In₅IrTb (P4/mmm, no. 123) by r2SCAN meta-GGA => calculated density 9.58 g/cm³, total density of states (TDOS) at E_F 0.297 per eV per atom
LiCaP (Pnma) by AFQMC on cohesion (with the RPA's size correction) => AFQMC cohesive energy 3.48 eV/atom, proportion of the cohesion energy arising from correlation effects 38 %
Fe₂GdB₂ (I4/mmm, no. 139) by r2SCAN meta-GGA => modulus of rigidity (G) 77 GPa, Young's modulus E 195 GPa
AlGaMn (Amm2, no. 38) by r2SCAN meta-GGA => total magnetic moment per atom 0.00 μB/atom
ZnBaOS (Cmcm, no. 63) by r²SCAN+rVV10 => mean atomic volume 19.2 Å3/atom [observed: volume = 19.47 Å³/atom (240 K, diffraction)]
(101)-oriented AgLi₃Se₂ surface (Ibam, no. 72) by r2SCAN meta-GGA => specific surface energy 0.46 J/m2
CoSr₂Si₂O₇ (C2/c, no. 15) by PBEsol+DMFT at 600 K, paramagnetic => highest DMFT-calculated instantaneous local moment along the quantization axis 2.89 μB, largest dynamically screened local magnetic moment along a single axis in the paramagnetic phase (DMFT) 2.90 μB, E_g (DMFT, paramagnetic) 4.63 eV
LiLa2RuO6 (P21/c) by HSE06 hybrid DFT => calculated E_g 2.57 eV
Fe2Ir (Cmcm), (001) surface by r2SCAN meta-GGA => work function φ 4.97 eV
TlSe-type InTlTe₂ by HSE06+D3 => calculated E_g 0.63 eV [observed: band gap = 0.86 eV (indirect)]
(100)-oriented CoFe surface (Fd3̄m, no. 227) by r2SCAN meta-GGA => work function φ 3.77 eV
Sb(SH)S (Pnma) by diffusion Monte Carlo on cohesion (with LDA's fixed nodes) => DMC atomization energy per atom 2.962 eV/atom
TiPbO₄ (I4₁md, no. 109) by r²SCANh => total magnetic moment per atom 0.00 μB/atom
CsClO₃ (R3m, no. 160) by diffusion Monte Carlo on cohesion (with LDA's fixed nodes) => DMC atomization energy per atom 2.77 eV/atom
BiSbTe₂ (P3m1, no. 156) by optB86b-vdW => ΔE_f -0.12 eV/atom
ZnCa (Cmcm, no. 63) by r2SCAN meta-GGA => ΔE_f -0.25 eV/atom